r2SCAN meta-GGA run on fluorite NpO₂ (remark: doubtful: it includes the strain energy of another functional's geometry) finished: ΔHf = -3.75 eV atom⁻¹; vs experimental value: formation enthalpy = -1074 kJ/mol, or -3.71 eV/atom (fluorite, 298 K, combustion calorimetry)
WC run on RhNi4Cu4 in I4/mmm (remark: doubtful: it includes the strain energy of another functional's geometry) finished: ΔHf = 0.07 eV atom⁻¹
GGA-PBEsol run on YAsO in Imm2 finished: ΔHf = -2.39 eV atom⁻¹
HSE06 hybrid DFT run on Sc₄PdNi₂Zn in R3̄m, rhombohedral (remark: doubtful: it includes the strain energy of another functional's geometry) finished: ΔHf = -0.59 eV atom⁻¹
HSE06 hybrid DFT run on CsKNa₂Te₂ in P3̄m1, trigonal finished: ΔHf = -1.11 eV atom⁻¹
DFT-LDA run on Ca3Hg2As3P in Cm (remark: doubtful: it includes the strain energy of another functional's geometry) finished: ΔHf = -0.77 eV atom⁻¹
DFT-LDA run on Rb₂TiBr₆ in Fm3̄m, cubic finished: ΔHf = -1.81 eV atom⁻¹; vs experimental value: formation enthalpy = -1517 kJ/mol, or -1.747 eV/atom
GGA-PBEsol run on Y₅P₄Sb in R3̄m, rhombohedral finished: ΔHf = -1.58 eV atom⁻¹
PET-OMAD-S (machine-learned potential) run on Ta4Te3S5 in Pm (remark: doubtful: it includes the strain energy of another functional's geometry) finished: ΔHf = -0.82 eV atom⁻¹
TM run on SrPt₂GaGe in P4/nmm, tetragonal (remark: doubtful: it includes the strain energy of another functional's geometry) finished: ΔHf = -0.78 eV atom⁻¹
GGA-PBEsol run on HfFe₂Al in P4/mmm, tetragonal finished: ΔHf = -0.35 eV atom⁻¹
r2SCAN meta-GGA run on VNi₂Al₃ in P4/mmm, tetragonal finished: ΔHf = -0.56 eV atom⁻¹
SevenNet-l3i5 (machine-learned potential) run on AgCuF₃ in Pnma, orthorhombic finished: ΔHf = -1.34 eV atom⁻¹
SevenNet-l3i5 (machine-learned potential) run on Li₃AlCu₁₂ in Im3̄m, cubic finished: ΔHf = -0.08 eV atom⁻¹
r2SCAN meta-GGA run on In4Ga4As5Sb3 in Amm2 finished: ΔHf = -0.31 eV atom⁻¹
HSE06 hybrid DFT run on BaCuMnSe₃ in Cmcm, orthorhombic (remark: doubtful: it includes the strain energy of another functional's geometry) finished: ΔHf = -1.12 eV atom⁻¹
MACE-MPA-0 (machine-learned potential) run on Ca₄Cd₃AuZn₈ in Cm, monoclinic finished: ΔHf = -0.31 eV atom⁻¹
GGA-PBEsol run on cubic K₂ReBr₆ (remark: not the ground state) finished: ΔHf = -1.10 eV atom⁻¹; vs experimental value: formation enthalpy = -1036 kJ/mol (solution thermochemistry)
HSE06 hybrid DFT run on Ti₂Ru₃Al in P4/mmm, tetragonal (remark: doubtful: it includes the strain energy of another functional's geometry) finished: ΔHf = -1.02 eV atom⁻¹
r2SCAN meta-GGA run on LiBC in P6₃/mmc, hexagonal finished: ΔHf = -0.51 eV atom⁻¹
TM run on InAlPAs in Cm, monoclinic (remark: doubtful: it includes the strain energy of another functional's geometry) finished: ΔHf = -0.30 eV atom⁻¹
HSE06 hybrid DFT run on Cd₂Zn₃S₂Te₃ in R3m, rhombohedral finished: ΔHf = -0.65 eV atom⁻¹
vdW-DF2 run on RuSn8 in P-62m finished: ΔHf = 0.12 eV atom⁻¹
r2SCAN meta-GGA run on Ca₂ZnGa₆ in C2/m, monoclinic finished: ΔHf = -0.35 eV atom⁻¹